First-principles data

Q: What does PBEsol give for Mn2CoPd (P4/mmm) (+1% uniaxial strain along [001])?
A: The average transverse strain is -0.370 %.

When Si (Fd-3m) is measured, the volume is 20.02 Å³/atom (300 K, diffraction).
Task: estimate the PBE result for diamond cubic Si (Fd-3m).
Answer: mean atomic volume 20.4 Å^3/atom

Task: estimate the LDA result for Ga2B3N4As (Imm2, No. 44).
Answer: effective mass of electrons 0.44 m_0

Q: What does SevenNet-0 (machine-learned potential) give for ScLiTe2 (R3m, No. 160)?
A: The bulk modulus K is 20 GPa.

Task: estimate the LDA result for HfWTi2O8 (Pmmm) (remark: doubtful).
Answer: average DOS within approximately ±0.4 eV of the Fermi level 0.440 states/eV per atom

Task: estimate the PBEsol result for TiHfGe2 (Cmmm, No. 65).
Answer: formation energy -0.53 eV atom⁻¹

Q: What does CHGNet 0.3.0 (machine-learned potential) give for AlGaSc2N4 (Cm, No. 8) ((001) in-plane biaxial strain of -3%)?
A: The strain energy per atom is 16.64 meV/atom and the average in-plane stress (σ_xx + σ_yy)/2 (tensile > 0) is -8.874 GPa.

Q: What does PBEsol give for NiCoMn2P2 (Pmn21, No. 31) ((001) in-plane biaxial strain of +3%)?
A: The a is 3.514 angstrom, the b-axis length is 5.948 angstrom, the c is 6.484 angstrom, the ρ_calc is 7.093 g/cm^3, the average nearest-neighbor distance is 2.214 angstrom and the shortest center-to-vertex distance in the Co coordination polyhedron is 2.148 angstrom.